lanthanum cobalt gallium oxide (La2CoGaO6) in #148
functional: r2SCAN+U, harmonic
lowest optical phonon at Γ (negative if imaginary) by r2SCAN+U: 55 cm⁻¹
highest phonon at Γ without the LO shift by r2SCAN+U: 732 cm⁻¹
lowest phonon among the waves that double the cell (negative if imaginary) by r2SCAN+U: 71 cm⁻¹
most imaginary phonon (negative, or 0 if there is none) by r2SCAN+U: 0 cm⁻¹
top of the phonon spectrum by r2SCAN+U: 732 cm⁻¹
mean phonon frequency by r2SCAN+U: 330 cm⁻¹

lanthanum magnesium nickel oxide (La2MgNiO6) in #12
functional: r2SCAN+U, harmonic
lowest optical phonon at Γ (negative if imaginary) by r2SCAN+U: 54 cm⁻¹
highest phonon at Γ without the LO shift by r2SCAN+U: 703 cm⁻¹
lowest phonon among the waves that double the cell (negative if imaginary) by r2SCAN+U: 23 cm⁻¹
most imaginary phonon (negative, or 0 if there is none) by r2SCAN+U: 0 cm⁻¹
top of the phonon spectrum by r2SCAN+U: 712 cm⁻¹
mean phonon frequency by r2SCAN+U: 346 cm⁻¹

SrMgMn(PO4)2 in #2
functional: harmonic phonons (r2SCAN+U, with PBEsol+U's Born charges)
lowest optical phonon at Γ (negative if imaginary) by r2SCAN+U: 54 cm⁻¹
highest phonon at Γ without the LO shift by r2SCAN+U: 1148 cm⁻¹
lowest phonon among the waves that double the cell (negative if imaginary) by r2SCAN+U: 18 cm⁻¹
most imaginary phonon (negative, or 0 if there is none) by r2SCAN+U: 0 cm⁻¹
top of the phonon spectrum by r2SCAN+U: 1162 cm⁻¹
mean phonon frequency by r2SCAN+U: 454 cm⁻¹

alpha-Cu(IO3)2
functional: harmonic phonons (r2SCAN+U, with PBEsol+U's Born charges)
lowest optical phonon at Γ (negative if imaginary) by r2SCAN+U: 68 cm⁻¹
highest phonon at Γ without the LO shift by r2SCAN+U: 803 cm⁻¹
lowest phonon among the waves that double the cell (negative if imaginary) by r2SCAN+U: 37 cm⁻¹
top of the phonon spectrum by r2SCAN+U: 819 cm⁻¹
mean phonon frequency by r2SCAN+U: 337 cm⁻¹
ratio of the lowest phonon gap's upper edge to its lower (1 if there is no gap) by r2SCAN+U: 1.09

gamma-Mg2SiO4
functional: r2SCAN+U, harmonic
lowest optical phonon at Γ (negative if imaginary) by r2SCAN+U: 209 cm⁻¹
highest phonon at Γ without the LO shift by r2SCAN+U: 833 cm⁻¹
lowest phonon among the waves that double the cell (negative if imaginary) by r2SCAN+U: 188 cm⁻¹
most imaginary phonon (negative, or 0 if there is none) by r2SCAN+U: 0 cm⁻¹
top of the phonon spectrum by r2SCAN+U: 976 cm⁻¹
mean phonon frequency by r2SCAN+U: 481 cm⁻¹
experimental value: highest zone-centre phonon 837 cm⁻¹ (spinel, powder, micro-Raman)

o-LiMnO2
functional: harmonic phonons (r2SCAN+U, with PBEsol+U's Born charges)
lowest optical phonon at Γ (negative if imaginary) by r2SCAN+U: 94 cm⁻¹
highest phonon at Γ without the LO shift by r2SCAN+U: 658 cm⁻¹
lowest phonon among the waves that double the cell (negative if imaginary) by r2SCAN+U: 84 cm⁻¹
most imaginary phonon (negative, or 0 if there is none) by r2SCAN+U: 0 cm⁻¹
top of the phonon spectrum by r2SCAN+U: 729 cm⁻¹
mean phonon frequency by r2SCAN+U: 363 cm⁻¹
experimental value: highest zone-centre phonon 657 cm⁻¹ (powder, Raman)

nickel iron palladium oxide (Ni2FePdO6) in #146
functional: r2SCAN+U, harmonic
lowest optical phonon at Γ (negative if imaginary) by r2SCAN+U: 185 cm⁻¹
highest phonon at Γ without the LO shift by r2SCAN+U: 589 cm⁻¹
lowest phonon among the waves that double the cell (negative if imaginary) by r2SCAN+U: 112 cm⁻¹
most imaginary phonon (negative, or 0 if there is none) by r2SCAN+U: 0 cm⁻¹
top of the phonon spectrum by r2SCAN+U: 604 cm⁻¹
mean phonon frequency by r2SCAN+U: 361 cm⁻¹

MgFeO(BO3) warwickite
functional: harmonic phonons (r2SCAN+U, with PBEsol+U's Born charges)
lowest optical phonon at Γ (negative if imaginary) by r2SCAN+U: 100 cm⁻¹
highest phonon at Γ without the LO shift by r2SCAN+U: 1416 cm⁻¹
lowest phonon among the waves that double the cell (negative if imaginary) by r2SCAN+U: 62 cm⁻¹
most imaginary phonon (negative, or 0 if there is none) by r2SCAN+U: 0 cm⁻¹
top of the phonon spectrum by r2SCAN+U: 1454 cm⁻¹
mean phonon frequency by r2SCAN+U: 493 cm⁻¹

indium vanadium oxide (In3VO6) in #148
functional: harmonic phonons (r2SCAN+U, with PBEsol+U's Born charges)
lowest optical phonon at Γ (negative if imaginary) by r2SCAN+U: 86 cm⁻¹
highest phonon at Γ without the LO shift by r2SCAN+U: 663 cm⁻¹
lowest phonon among the waves that double the cell (negative if imaginary) by r2SCAN+U: -128 cm⁻¹
most imaginary phonon (negative, or 0 if there is none) by r2SCAN+U: -128 cm⁻¹
top of the phonon spectrum by r2SCAN+U: 669 cm⁻¹

Fe9O10 in P-1
functional: harmonic phonons (r2SCAN+U, with PBEsol+U's Born charges)
lowest optical phonon at Γ (negative if imaginary) by r2SCAN+U: 119 cm⁻¹
mean phonon frequency by r2SCAN+U: 302 cm⁻¹
zero-point energy by r2SCAN+U: 56.2 meV per atom
top of the phonon spectrum by r2SCAN+U: 573 cm⁻¹
harmonic heat capacity per volume at 298 K by r2SCAN+U: 3.274 MJ/(m³·K)

calcium manganese oxide (CaMn2O4) in #70
functional: harmonic phonons (r2SCAN+U, with PBEsol+U's Born charges)
lowest optical phonon at Γ (negative if imaginary) by r2SCAN+U: -71 cm⁻¹
highest phonon at Γ without the LO shift by r2SCAN+U: 640 cm⁻¹
lowest phonon among the waves that double the cell (negative if imaginary) by r2SCAN+U: 41 cm⁻¹
most imaginary phonon (negative, or 0 if there is none) by r2SCAN+U: -71 cm⁻¹
top of the phonon spectrum by r2SCAN+U: 715 cm⁻¹

zinc chromium fluoride (ZnCrF6) in #148
functional: harmonic phonons (r2SCAN+U, with PBEsol+U's Born charges)
lowest optical phonon at Γ (negative if imaginary) by r2SCAN+U: 127 cm⁻¹
highest phonon at Γ without the LO shift by r2SCAN+U: 643 cm⁻¹
lowest phonon among the waves that double the cell (negative if imaginary) by r2SCAN+U: 66 cm⁻¹
most imaginary phonon (negative, or 0 if there is none) by r2SCAN+U: 0 cm⁻¹
top of the phonon spectrum by r2SCAN+U: 717 cm⁻¹
mean phonon frequency by r2SCAN+U: 299 cm⁻¹

copper mercury manganese oxide (CuHgMn2O6) in #12
functional: harmonic phonons (r2SCAN+U, with PBEsol+U's Born charges)
lowest optical phonon at Γ (negative if imaginary) by r2SCAN+U: 71 cm⁻¹
highest phonon at Γ without the LO shift by r2SCAN+U: 634 cm⁻¹
lowest phonon among the waves that double the cell (negative if imaginary) by r2SCAN+U: 32 cm⁻¹
most imaginary phonon (negative, or 0 if there is none) by r2SCAN+U: 0 cm⁻¹
top of the phonon spectrum by r2SCAN+U: 673 cm⁻¹
mean phonon frequency by r2SCAN+U: 379 cm⁻¹

strontium vanadium oxide (SrV3O7) in #59
functional: harmonic phonons (r2SCAN+U, with PBEsol+U's Born charges)
lowest optical phonon at Γ (negative if imaginary) by r2SCAN+U: 77 cm⁻¹
highest phonon at Γ without the LO shift by r2SCAN+U: 1018 cm⁻¹
lowest phonon among the waves that double the cell (negative if imaginary) by r2SCAN+U: -24 cm⁻¹
most imaginary phonon (negative, or 0 if there is none) by r2SCAN+U: -24 cm⁻¹
top of the phonon spectrum by r2SCAN+U: 1058 cm⁻¹

strontium manganese hafnium oxide (Sr2MnHfO6) in #87
functional: harmonic phonons (r2SCAN+U, with PBEsol+U's Born charges)
lowest optical phonon at Γ (negative if imaginary) by r2SCAN+U: 27 cm⁻¹
highest phonon at Γ without the LO shift by r2SCAN+U: 823 cm⁻¹
lowest phonon among the waves that double the cell (negative if imaginary) by r2SCAN+U: 52 cm⁻¹
most imaginary phonon (negative, or 0 if there is none) by r2SCAN+U: 0 cm⁻¹
top of the phonon spectrum by r2SCAN+U: 829 cm⁻¹
mean phonon frequency by r2SCAN+U: 326 cm⁻¹

double perovskite Ba2NiMoO6
functional: harmonic phonons (r2SCAN+U, with PBEsol+U's Born charges)
lowest optical phonon at Γ (negative if imaginary) by r2SCAN+U: 123 cm⁻¹
highest phonon at Γ without the LO shift by r2SCAN+U: 778 cm⁻¹
lowest phonon among the waves that double the cell (negative if imaginary) by r2SCAN+U: 83 cm⁻¹
most imaginary phonon (negative, or 0 if there is none) by r2SCAN+U: 0 cm⁻¹
top of the phonon spectrum by r2SCAN+U: 778 cm⁻¹
mean phonon frequency by r2SCAN+U: 312 cm⁻¹

BaNiTeO6 in #149
functional: r2SCAN+U, harmonic
lowest optical phonon at Γ (negative if imaginary) by r2SCAN+U: 93 cm⁻¹
highest phonon at Γ without the LO shift by r2SCAN+U: 696 cm⁻¹
lowest phonon among the waves that double the cell (negative if imaginary) by r2SCAN+U: 56 cm⁻¹
most imaginary phonon (negative, or 0 if there is none) by r2SCAN+U: 0 cm⁻¹
top of the phonon spectrum by r2SCAN+U: 708 cm⁻¹
mean phonon frequency by r2SCAN+U: 389 cm⁻¹

chromium tantalum oxide (Cr2Ta2O11) in #166
functional: r2SCAN+U+rVV10, harmonic
lowest optical phonon at Γ (negative if imaginary) by r2SCAN+U: -29 cm⁻¹
highest phonon at Γ without the LO shift by r2SCAN+U: 1091 cm⁻¹
lowest phonon among the waves that double the cell (negative if imaginary) by r2SCAN+U: -55 cm⁻¹
most imaginary phonon (negative, or 0 if there is none) by r2SCAN+U: -55 cm⁻¹
top of the phonon spectrum by r2SCAN+U: 1102 cm⁻¹

CuNbO3 in R3c
functional: r2SCAN+U, harmonic
lowest optical phonon at Γ (negative if imaginary) by r2SCAN+U: 71 cm⁻¹
highest phonon at Γ without the LO shift by r2SCAN+U: 840 cm⁻¹
lowest phonon among the waves that double the cell (negative if imaginary) by r2SCAN+U: 46 cm⁻¹
most imaginary phonon (negative, or 0 if there is none) by r2SCAN+U: 0 cm⁻¹
top of the phonon spectrum by r2SCAN+U: 840 cm⁻¹
mean phonon frequency by r2SCAN+U: 310 cm⁻¹

SrNi2(AsO4)2 in #148
functional: harmonic phonons (r2SCAN+U, with PBEsol+U's Born charges)
lowest optical phonon at Γ (negative if imaginary) by r2SCAN+U: 66 cm⁻¹
highest phonon at Γ without the LO shift by r2SCAN+U: 911 cm⁻¹
lowest phonon among the waves that double the cell (negative if imaginary) by r2SCAN+U: 54 cm⁻¹
most imaginary phonon (negative, or 0 if there is none) by r2SCAN+U: 0 cm⁻¹
top of the phonon spectrum by r2SCAN+U: 924 cm⁻¹
mean phonon frequency by r2SCAN+U: 378 cm⁻¹

Cu6CrO8 in Fm-3m, element: Cr
functional: harmonic phonons (r2SCAN+U, with PBEsol+U's Born charges)
lowest optical phonon at Γ (negative if imaginary) by r2SCAN+U: 101 cm⁻¹
highest phonon at Γ without the LO shift by r2SCAN+U: 642 cm⁻¹
lowest phonon among the waves that double the cell (negative if imaginary) by r2SCAN+U: 74 cm⁻¹
most imaginary phonon (negative, or 0 if there is none) by r2SCAN+U: 0 cm⁻¹
top of the phonon spectrum by r2SCAN+U: 662 cm⁻¹
mean phonon frequency by r2SCAN+U: 365 cm⁻¹

Ni2Si(P2O7)2 in #15
functional: harmonic phonons (r2SCAN+U, with PBEsol+U's Born charges)
lowest optical phonon at Γ (negative if imaginary) by r2SCAN+U: 56 cm⁻¹
highest phonon at Γ without the LO shift by r2SCAN+U: 1273 cm⁻¹
lowest phonon among the waves that double the cell (negative if imaginary) by r2SCAN+U: 42 cm⁻¹
most imaginary phonon (negative, or 0 if there is none) by r2SCAN+U: 0 cm⁻¹
top of the phonon spectrum by r2SCAN+U: 1313 cm⁻¹
mean phonon frequency by r2SCAN+U: 534 cm⁻¹